Calculated properties

compound, symmetry, system, theory, remark, highest Γ-point phonon frequency [cm-1], observed
BiS2, C2/m, -, HSE06+D3(BJ), without LO-TO splitting, 529, -
pyrochlore-type Sc2Si2O7, -, -, rigid-ion Morse (force field), without LO-TO splitting, 935, -
ScLa2Zn3, P4/mmm, -, GGA-PBEsol, without LO-TO splitting, 194, -
In2PAs, P3m1, -, r²SCAN, without LO-TO splitting, 327, -
ScSbSe, P4/nmm, [001] axis strained uniaxially by +1.5%, MACE-MPA-0 (machine-learned potential), without LO-TO splitting, 194, -
SrAs2Sc2O7, R32, -, GGA-PBEsol, without LO-TO splitting, 832, -
SnSSe, I212121, -, r²SCAN, without LO-TO splitting, 337, -
Al3PBi2, P3m1, -, r²SCAN, without LO-TO splitting, 412, -
V2Ir3In, P4/mmm, -, r²SCAN, without LO-TO splitting, 310, -
Na2TaBiO6, R3, -, r²SCAN, without LO-TO splitting, 827, -
TiCu2, P6/mmm, -, r²SCAN, without LO-TO splitting, 244, -
Sr2SeH2, I4/mmm, -, r²SCAN, without LO-TO splitting, 959, -
Sc4InYN6, C2/m, -, r²SCAN, without LO-TO splitting, 628, -
CsCdTlF4, I4mm, on the lattice of CsMgTlF4, GGA-PBEsol, without LO-TO splitting, 606, -
Y3Co2Ga, P4/mmm, on the lattice of Sc3Co2Ga, HSE, without LO-TO splitting, 231, -
Cd4HgS3Te2, R3m, +2.25% shear deformation between [11-20] and [1-100], PET-OMat-S (machine-learned potential), without LO-TO splitting, 270, -
NbTiMo4, Cmm2, -, SevenNet-l3i5 (machine-learned potential), without LO-TO splitting, 235, -
TiRhCu2, P4/mmm, -, HSE, without LO-TO splitting, 246, -
CoVO3, Cmcm, -, GGA-PBEsol, doubtful; without LO-TO splitting, 914, -
HfMoGe, Pnma, +1% uniaxial strain along [010], GGA-PBEsol, without LO-TO splitting, 310, -
AuMnO2, C2/m, in the AgMnO2 lattice, HSE, without LO-TO splitting, 664, -
Ti3Mo2, R-3m, -, SevenNet-0 (machine-learned potential), without LO-TO splitting, 176, -
Cs4Rb2PAs, P-6m2, -, PET-OMAD-S (machine-learned potential), without LO-TO splitting, 123, -
MnGaAl, P42/mmc, -, r²SCAN, doubtful; without LO-TO splitting, 375, -
HfNi2Si2, I4/mmm, -, HSE, without LO-TO splitting, 512, -
Nb4N2PAs, P-6m2, -, MACE-MPA-0 (machine-learned potential), without LO-TO splitting, 432, -
InGa2Al2As5, I-4m2, -, PBEsol0, without LO-TO splitting, 393, -
ThSi2-type YSi2, I41/amd, +3% (110) biaxial strain, HSE, without LO-TO splitting, 405, -
2H-NbS2, P63/mmc, +2.4% biaxial strain in the (0001) plane, HSE06+D3(BJ), without LO-TO splitting, 415, "unstrained NbS2 (3-layer polytype, R3m): highest zone-centre phonon = 450 cm⁻¹ (Raman spectroscopy)"
Zr4CN3, I4/mmm, -, PET-OMat-S (machine-learned potential), without LO-TO splitting, 549, -
Sc2HfCdC, P4/mmm, -, PET-OMAD-S (machine-learned potential), without LO-TO splitting, 480, -
Ga5AlAs4N2, P3m1, -, GGA-PBEsol, without LO-TO splitting, 663, -